Simulation summary

When the (111) surface of Ta (Im-3m) (12.5 Å film) is calculated with PBE, the calculated bandgap energy is 0.00 eV. Experimentally, bulk Ta (Im-3m) has a band gap of 0 eV (a metal, no gap).
When the (010) surface of YSc2In2N5 (Imm2) (6.9 Å film) is calculated with PW91, the calculated bandgap energy is 0.85 eV.
We ran PBE on TaW2NbC3 (No. 8) and found that its calculated bandgap energy is 0.00 eV.
When Ta4Nb2N3 (C2/m) is calculated with r2SCAN+rVV10, the calculated bandgap energy is 0.00 eV.
When zinc-blende cadmium monoxide is calculated with r2SCAN (remark: doubtful: so small a gap may close between the k-points), the calculated bandgap energy is 0.05 eV. In the lab, CdO (Fm-3m) shows an optical gap of 2.3 eV.
We ran PW91 on La4HfTi3O14 (R-3m) and found that its calculated bandgap energy is 2.96 eV.
We ran HSE06 on the (001) surface of diamond-cubic Ge (Fd-3m) (14.4 Å film, hydrogen-capped) and found that its calculated bandgap energy is 1.27 eV.
When a (1 0 0)-oriented surface of SrCaTi2O6 (No. 121) (10.8 Å thick film) is calculated with PBEsol, the calculated bandgap energy is 2.63 eV.
We ran HSE06@PBE on Ba5CdO6 (No. 47) and found that its calculated bandgap energy is 2.81 eV.
We ran PBE0 on FeTeO4F (No. 15) (remark: not the ground state; doubtful: the step to a band edge, which was taken from another method's bands, may not hold here) and found that its calculated bandgap energy is 3.80 eV.
We ran HSE06@PBE on a (1 1 0)-oriented surface of β-gallium mononitride (6.4 Å thick film) and found that its calculated bandgap energy is 2.83 eV. In the lab, bulk GaN (zincblende, F-43m) shows a band gap of 3.3 eV (0 K, direct).
We ran PBEsol on a (1 0 0)-oriented surface of CoPtGeSi (No. 4) (9.6 Å thick film) and found that its calculated bandgap energy is 0.00 eV.
When the (100) surface of InGaSeTe (C2) (4.2 Å film) is calculated with HSE06@PBE, the calculated bandgap energy is 1.93 eV.
When Nb2O5 (P2/m) is calculated with PBE0+D3(BJ)-ATM, the calculated bandgap energy is 3.62 eV. Experimentally, it has a band gap of 3.1 eV (monoclinic, powder, diffuse reflectance spectroscopy).
When alpha-divanadium pentoxide is calculated with LDA (remark: doubtful: it relaxed to a cell whose proportions differ from the given one's by over 8%), the calculated bandgap energy is 1.30 eV. In the lab, it shows an optical gap of 2.35 eV (layered bulk V2O5, optical measurement from earlier literature).
When a (1 1 0)-oriented surface of B2 nickel monoaluminide (No. 221) (8.2 Å thick film) is calculated with revPBE, the calculated bandgap energy is 0.00 eV. In the lab, bulk NiAl (CsCl structure, Pm-3m) shows a band gap of 0 eV (metallic, no gap).
When a (11-20)-oriented surface of VMoN2 (No. 187) (6.9 Å thick film) is calculated with PBEsol, the calculated bandgap energy is 0.00 eV.
When a 2D sheet of Pd2Pt2Te3SeS4 is calculated with HSE06@PBE, the calculated bandgap energy is 1.93 eV.
When a 2D sheet of 3R-moly disulfide (1 layer thick) is calculated with LDA, the calculated bandgap energy is 1.86 eV.
When zinc-blende boron monophosphide (No. 216) is calculated with PBEsol, the calculated bandgap energy is 1.12 eV. Experiment gives BP (F-43m) a band gap of 2.2 eV (powder, optical spectroscopy).
We ran rev-vdW-DF2 on a (0 0 1)-oriented surface of triclinic ruthenium tetraphosphide (11.7 Å thick film) and found that its calculated bandgap energy is 0.23 eV. When bulk RuP4 (h, triclinic, P-1) is measured, the band gap is 0.64 eV (powder, 400 to 550 K, thermal gap, twice the resistivity activation energy, resistivity vs temperature).
We ran PBEsol on BaThTe4 (No. 12) and found that its calculated bandgap energy is 0.00 eV.
When a 2D sheet of GeSb2Se2Te2 (No. 160) (2L) is calculated with HSE06 (remark: doubtful: the step to a band edge, which was taken from another method's bands, may not hold here), the calculated bandgap energy is 0.00 eV.
We ran WC on the (100) surface of RbO (Immm) (4.2 Å film) and found that its calculated bandgap energy is 1.02 eV.
We ran HSE03 on Sc3AlN4 (No. 12) and found that its calculated bandgap energy is 1.14 eV.
When a (1 0 0)-oriented surface of GeSiO4 (No. 31) (8.3 Å thick film) is calculated with PBE+D3, the calculated bandgap energy is 1.14 eV.
We ran PBEsol on a (1 0 0)-oriented surface of InGaAlSb3 (No. 44) (6.6 Å thick film) and found that its calculated bandgap energy is 0.00 eV.
When α-quartz SiO2 (P3221) is calculated with HSE06@PBE, the calculated bandgap energy is 7.54 eV. Experiment gives it a band gap of 9.0 eV (quartz, approximate).
When In4AlGa3N8 (No. 6) is calculated with r2SCAN+rVV10, the calculated bandgap energy is 0.75 eV.
When a (10-10)-oriented surface of 4H-zinc monosulfide (No. 186) (13.3 Å thick film) is calculated with HSE06@PBE, the calculated bandgap energy is 2.98 eV. Experiment gives bulk ZnS (4H, P63mc) a band gap of 3.85 eV.
When In2ScGaO6 (No. 146) is calculated with r2SCAN, the calculated bandgap energy is 3.08 eV.
We ran rev-vdW-DF2 on a sheet of WMoSe4 (C2/m) (3 layers) and found that its calculated bandgap energy is 1.07 eV. Experiment gives Mo0.5W0.5Se2 (monolayer, P63/mmc) an optical gap of 1.57 eV (monolayer, 300 K, photoluminescence).